Calculated properties

| Compound | Space group | Case | measured | Method | Remark | Result |
|---|---|---|---|---|---|---|
| Fe2Mn2Ni | I4mm | - | - | PET-OMat-S (machine-learned potential) | not the ground state; without LO-TO splitting | highest Γ-point phonon frequency 258 cm⁻¹ |
| tetragonal potassium hexabromostannate | - | -2.4% isotropic strain within the (001) plane | - | MACE-MPA-0 (machine-learned potential) | - | strain energy Es 1.459 meV/atom; average in-plane stress (σxx + σyy)/2 (tensile > 0) -0.266 GPa |
| monoclinic copper(II) fluoride | P21/c, monoclinic | - | volume 11.57 Å³/atom (diffraction) | SevenNet-0 (machine-learned potential) | not the ground state | mean atomic volume 12.0 Å³ per atom |
| cubic ruthenium | Im-3m, cubic | - | - | r²SCAN | doubtful: the cell is unstable against strain in DFT | c11 64.65 GPa; c12 428.9 GPa; c44 186.5 GPa |
| In6AlPAs6 | Cm | -1% biaxial strain in the (010) plane | - | SevenNet-0+D3(BJ) (machine-learned potential) | - | strain energy Es 1.414 meV/atom; average in-plane stress (σxx + σyy)/2 (tensile > 0) -0.843 GPa |
| orthorhombic cobalt chromate | Cmcm, orthorhombic | - | - | PBE | - | net spin moment 0.50 μB/atom |
| rhombohedral BeGeAs2 | R3m, rhombohedral | - | - | PBEsol+D3(BJ) | - | D(E) averaged from about 0.2 eV below to about 0.2 eV above EF 0.066 states/eV per atom |
| monoclinic Ta2Nb2AsP3 | Cm, monoclinic | +2.4% isotropic strain within the (010) plane | - | r²SCAN | - | D(E) averaged from about 0.2 eV below to about 0.2 eV above EF 0.127 states/eV per atom |
| CuIn2 | Immm | - | - | LDA | doubtful: it relaxed to a cell whose proportions differ from the given one's by over 8% | calculated bandgap energy 0.00 eV |
| orthorhombic TiTeO4 | Cmmm, orthorhombic | - | - | LDA | - | calculated bandgap energy 0.80 eV |
| Mg2Cd2SeTe3 | Fmm2 | +2.4% biaxial strain in the (001) plane | - | HSE06@PBE | - | calculated bandgap energy 2.06 eV |
| orthorhombic Ta2WMoSe8 | Pmm2, orthorhombic | +2.4% isotropic strain within the (010) plane | - | PBE+D3(BJ) | - | mean atomic volume 21.3 Å³ per atom |
| Ta3Nb3C2N4 | Pm | - | - | PBE | - | shortest Ta nearest-neighbour distance 2.042 Å; maximum distance from Ta to its first-shell neighbors 2.196 Å |
| tetragonal In2WO6 | P42/mnm, tetragonal | +1% isotropic strain within the (001) plane | - | PET-MAD-S 1.6 (machine-learned potential) | - | lowest zone-centre optic mode frequency (negative when imaginary) 66.73 cm⁻¹ |
| rhombohedral TaCoAl10 | R-3, rhombohedral | -0.8% isotropic strain within the (0001) plane | - | PBEsol | - | εzz (z normal to the (0001) plane) 0.430 % |
| Co3RuSi8 | Pmmm | - | - | revPBE | - | D(E) averaged from about 0.4 eV below to about 0.4 eV above EF 0.413 states/eV per atom |
| orthorhombic Y4Al4Ge3Si | Amm2, orthorhombic | +2% isotropic strain within the (001) plane | - | LDA | - | D(E) averaged from about 0.4 eV below to about 0.4 eV above EF 0.305 states/eV per atom; strain energy Es 8.761 meV/atom; average in-plane stress (σxx + σyy)/2 (tensile > 0) 3.519 GPa |
| TaTi2VSi4 | Pmmm | - | - | PBE | - | mean atomic volume 14.6 Å³ per atom |
| rhombohedral Sn4S7Se | R3m, rhombohedral | -2.4% isotropic strain within the (10-10) plane | - | LAK | - | calculated Eg^dir 1.318 eV |
| tetragonal tantalum phosphide | I41md, tetragonal | -0.8% axial strain in the [100] direction | unstrained TaP (I41md): band gap 0 eV (metallic, no gap) | r²SCAN | - | calculated bandgap energy 0.00 eV |
| wurtzite gallium phosphide | - | +1% axial strain in the [1-100] direction | GaP (P63mc): band gap 2.19 eV (nanostructure, film, 10 K, photoluminescence excitation) | PW91 | - | calculated bandgap energy 1.27 eV |
| hexagonal boron nitride | P-6m2, hexagonal | -3% isotropic strain within the (0001) plane | - | GLLB-SC | - | electron band mass 0.76 m0 |
| WTeS | - | two-dimensional crystal | - | Stillinger-Weber (force field) | without LO-TO splitting | highest Γ-point phonon frequency 473 cm⁻¹ |
| cinnabar-type mercury telluride | - | - | HgTe (F-43m): volume 33.85 Å³/atom (diffraction) | SevenNet-0 (machine-learned potential) | - | mean atomic volume 33.2 Å³ per atom |